DFT results

* InGaAl2Sb4 (space group Pmm2), at a pressure of 4 GPa: PET-OMAD-S (machine-learned potential) volume per atom 28.1 A^3/atom
* LaTaO4 (lanthanum tantalate) (space group P-4m2): MACE-MPA-0 (machine-learned potential) volume per atom 12.6 A^3/atom [measured: LaTaO4 (Cmc21): volume 13.70 Å³/atom (diffraction)]
* Au (gold): DFT (LDA) volume per atom 16.9 A^3/atom [measured: volume 16.88 Å³/atom (293 K, diffraction)]
* ZrTiPd2Sn2 (space group P-4m2), at a pressure of 4 GPa: DFT (PBE) volume per atom 20.3 A^3/atom
* Mg4STe3 (space group P-4m2), -0.75% (001) biaxial strain: PET-OMat-S (machine-learned potential) volume per atom 31.1 A^3/atom
* TaMo3 (space group R-3m): DFT (PBEsol) volume per atom 15.8 A^3/atom
* Ba2ZrSnO6 (space group P4/mmm), -1.2% (110) biaxial strain: SevenNet-0 (machine-learned potential) volume per atom 14.8 A^3/atom
* AgZn3 (space group P-6m2), +1.2% biaxial strain in the (0001) plane: DFT (PBE) volume per atom 15.8 A^3/atom
* AlN (space group Fm-3m): MEAM (force field) volume per atom 8.6 A^3/atom [measured: AlN (P63mc): volume 10.43 Å³/atom (diffraction)]
* GaScAl2O6 (space group R3), -0.8% (11-20) biaxial strain: DFT (PBE) volume per atom 9.8 A^3/atom
* Ga3P2As (space group Imm2): PET-MAD-S 1.6 (machine-learned potential) volume per atom 21.1 A^3/atom
* KScSn2O6 (space group Amm2): PET-OMat-S (machine-learned potential) volume per atom 13.8 A^3/atom
* GaSb (gallium antimonide), at a pressure of 2 GPa: WC volume per atom 27.5 A^3/atom
* AuSb2 (gold diantimonide) (space group Fm-3m): DFT (PBEsol) volume per atom 25.9 A^3/atom [measured: volume 24.57 Å³/atom (diffraction)]
* Bi2Se3 (bismuth selenide) (space group Pnma), at a pressure of 3 GPa: PET-OMAD-S (machine-learned potential) volume per atom 25.6 A^3/atom [measured: Bi2Se3 (Pnma) at ambient pressure: volume 28.11 Å³/atom (diffraction)]
* Hf2SnGeO8 (space group C2/m): DFT (PBE) volume per atom 11.1 A^3/atom